At the r2SCAN meta-GGA level, cubic Th3Sb4 (#220) shows a mean atomic volume of 30.3 Å³/atom. Experimentally, it has a volume of 29.51 Å³/atom (diffraction).
According to r2SCAN meta-GGA, PbClF (P-6m2) has a mean atomic volume of 21.5 Å³/atom. Experiment gives PbClF (P4/nmm) a volume of 20.32 Å³/atom (diffraction).